Calculated properties

Task: estimate the HSE06 result for the lanthanum gold cadmium arsenide LaAuCdAs$_2$ (space group P3m1).
Answer: theoretical least direct gap 0.60 eV

Task: estimate the r2SCAN+U result for the magnesium gallium chromium oxide MgGaCrO$_4$ (space group P-4m2).
Answer: energy of formation -2.54 eV/atom

Task: estimate the PBE result for the Zr-Zn compound Zr$_3$Zn (space group Pm-3m).
Answer: density 6.83 g/cm³, energy above competing phases 7 meV/atom, cohesive energy 5.06 eV/atom and states at Fermi level 0.80 per eV per atom

Q: What does r²SCAN give for Fe1 H1 Mn3 O8 (space group Cm)?
A: The volume is 8.8 Å³/atom.

Q: What does HSE06 give for Na$_3$N (trisodium nitride) (space group Fm-3m)?
A: The theoretical band gap is 0.69 eV.

Task: estimate the r²SCAN result for LaI (lanthanum monoiodide) (space group R-3m).
Answer: theoretical band gap 0.00 eV

Q: What does r2SCAN+U give for the iron aluminum oxide FeAl$_3$O$_6$ (space group R-3c)?
A: The net moment is 0.00 μB/atom.

Task: estimate the r²SCAN result for double perovskite Ca$_2$LuNbO$_6$.
Answer: energy of formation -3.40 eV/atom

Measurements on TeO2 (P43212) find a formation enthalpy of -322.7 kJ/mol (298.15 K).
Q: What does r²SCAN give for TeO$_2$ (tellurium(IV) oxide) (space group Pca2$_1$)?
A: The energy of formation is -1.04 eV/atom.

Q: What does r2SCAN+U+rVV10 give for the cesium nickel molybdenum chloride CsNiMoCl$_6$ (space group P-6m2)?
A: The volume is 29.7 Å³/atom.

Task: estimate the r2SCAN+rVV10 result for the iridium vanadium oxide IrVO$_4$ (space group P2$_1$).
Answer: density 8.55 g/cm³, energy above competing phases 34 meV/atom and cohesive energy 5.79 eV/atom

Q: What does optB86b-vdW give for Tm(OH)$_3$ (thulium trihydroxide) (space group Pna2$_1$)?
A: The energy of formation is -2.04 eV/atom.

Q: What does r²SCAN give for MgSnO$_3$ (magnesium metastannate) (space group P-31c)?
A: The density is 5.47 g/cm³ and the cohesive energy is 4.92 eV/atom.

Q: What does r2SCAN+U give for orthorhombic terbium orthochromite?
A: The energy of formation is -3.25 eV/atom.

Q: What does r²SCAN give for CrB$_4$ (chromium tetraboride) (space group Pnnm)?
A: The energy of formation is -0.27 eV/atom.

Q: What does r²SCAN give for the cesium calcium chloride Cs$_2$CaCl$_4$ (space group I4/mmm)?
A: The volume is 35.8 Å³/atom.

Task: estimate the r2SCAN+U result for BeNiF5 (space group P1).
Answer: largest atomic moment 1.65 μB, magnetisation 0.15 T and lead of parallel spins over the best other order 5 meV per magnetic atom

Task: estimate the r²SCAN result for Zr5Al3C (space group P63/mcm).
Answer: density 5.41 g/cm³, energy above competing phases 61 meV/atom, cohesive energy 5.77 eV/atom and states at Fermi level 0.69 per eV per atom

Q: What does r2SCAN+U+rVV10 give for the potassium manganese chloride K$_2$MnCl$_5$ (space group P4/mmm)?
A: The net moment is 0.00 μB/atom.

Task: estimate the r²SCAN result for Cr2TeO6 (space group P42/mnm).
Answer: density 5.81 g/cm³, energy above competing phases -77 meV/atom and cohesive energy 4.81 eV/atom

Task: estimate the r2SCAN+U result for FeAsO$_4$ (iron(III) arsenate) (space group F-43m).
Answer: net moment 0.00 μB/atom

Task: estimate the HSE06 result for orthorhombic perovskite barium lead oxide.
Answer: theoretical band gap 0.50 eV

Q: What does r2SCAN+rVV10 give for Br6 Po1 Rb2 (space group Fm-3m)?
A: The volume is 35.0 Å³/atom.

Experiment gives Bi1 Cl2 Cu1 S1 (Cmcm) an optical gap of 1.25 eV (at an unstated temperature, by diffuse reflectance, on a polycrystalline sample).
Task: estimate the HSEsol result for Bi1 Cl2 Cu1 S1 (space group Cmcm).
Answer: theoretical least direct gap 1.69 eV, density 5.88 g/cm³ and energy above competing phases 3 meV/atom

Measurements on V2O5 (Pmmn) find an optical gap of 2.31 eV (powder, diffuse reflectance).
Task: estimate the an optimally tuned hybrid result for alpha-divanadium pentoxide.
Answer: theoretical band gap 3.45 eV

Q: What does r2SCAN+rVV10 give for Br3 Cl1 K2 Ni1 (space group Immm)?
A: The theoretical least direct gap is 2.16 eV.

Task: estimate the r²SCAN result for the Ho-In compound Ho$_5$In$_3$ (space group C2/m) (remark: 4f moments left out).
Answer: net moment 0.00 μB/atom

Q: What does r²SCAN give for 2H-silver gallate (space group P6$_3$/mmc)?
A: The density is 7.27 g/cm³, the energy above competing phases is -63 meV/atom and the cohesive energy is 4.27 eV/atom.

Task: estimate the PBE result for B1 O3 P1 Sr3 (space group P6$_3$/mmc).
Answer: density 3.77 g/cm³, energy above competing phases -32 meV/atom and cohesive energy 5.32 eV/atom

Task: estimate the PBE result for the Y-Mg-Co compound YMgCo$_4$ (space group F-43m).
Answer: volume 14.4 Å³/atom

Q: What does r²SCAN give for the lithium technetium fluoride Li$_2$TcF$_6$ (space group P-31m)?
A: The bulk modulus is 67 GPa.

Q: What does r²SCAN give for As2 O6 Sr1 Ti1 (space group R-3)?
A: The energy of formation is -2.19 eV/atom.